Within MACE-MPA-0 (machine-learned potential), PtCuPd4Fe2 (Cmmm) (under 16 GPa) is found to have a volume of 13.4 A^3/atom.
Within r2SCAN, Ge2Nb2O7 (C2/m) is found to have a volume of 12.7 A^3/atom.
Al3InN3Sb (Pm) was studied in LDA, where its volume equals 15.0 A^3/atom.
Within PET-MAD-S 1.6 (machine-learned potential), Ag6Mg2B (Fm-3m) is found to have a volume of 16.7 A^3/atom.
ordered GaTe0.5Se0.5 (P-6m2) was studied in HSE06+D3, where its volume equals 27.8 A^3/atom.
Al8Pt3Pd (Pm-3m) was studied in SCAN+rVV10, where its volume equals 16.7 A^3/atom.
Within PET-OMat-S (machine-learned potential), Ga2Cr2YC (P4/mmm) is found to have a volume of 14.6 A^3/atom.
Within HISS+SOC, Ru2LaSiAs (I4mm) (under 6 GPa) is found to have a volume of 17.1 A^3/atom.
Cd4SO3 (P-43m) was studied in PBEsol, where its volume equals 18.1 A^3/atom.
SrOBr (C2/m) (at 3 GPa) was studied in PET-MAD-S 1.6+D3(BJ) (machine-learned potential), where its volume equals 20.8 A^3/atom.
In experiments on NaBr (Fm-3m), the volume is 26.65 Å³/atom (305 K, diffraction). sodium bromide (P4_2/mnm) was studied in r2SCAN, where its volume equals 36.2 A^3/atom.
ordered Cd0.25Hg0.75S0.75Se0.25 (R3m) was studied in PET-OMAD-S (machine-learned potential), where its volume equals 26.0 A^3/atom.
Within r2SCAN+rVV10, AlNi4Co2Ge5 (I4/mmm) is found to have a volume of 12.1 A^3/atom.
Within PET-OMat-S (machine-learned potential), SnCu2MgS4 (P-42m) is found to have a volume of 21.0 A^3/atom.
Within TM, PbPd2Mn (Fm-3m) ((001)-plane biaxial strain: +2.4%) is found to have a volume of 16.9 A^3/atom.
Zn2AgHf (F-43m) was studied in TM, where its volume equals 16.2 A^3/atom.
CuRhTa4 (Cmmm) was studied in PBEsol, where its volume equals 16.2 A^3/atom.
Within r2SCAN, KCdSbCl6 (P312) (-1% biaxial strain in the (0001) plane) is found to have a volume of 30.8 A^3/atom.
lanthanum orthoantimonate (I4_1/a) was studied in HSE06, where its volume equals 14.3 A^3/atom.
ordered Pd3Te0.5Se1.5 (R3) was studied in PBEsol, where its volume equals 18.9 A^3/atom.
CuAu-ordered Al0.5Ga0.5N was studied in MS0, where its volume equals 10.9 A^3/atom.
Within HSE06, AlZnAuTi (Pmmm) is found to have a volume of 15.7 A^3/atom.
IrLa2Te (R-3m) was studied in HSE06, where its volume equals 30.1 A^3/atom.
GaCoTi2 (F-43m) was studied in SevenNet-l3i5 (machine-learned potential), where its volume equals 14.2 A^3/atom.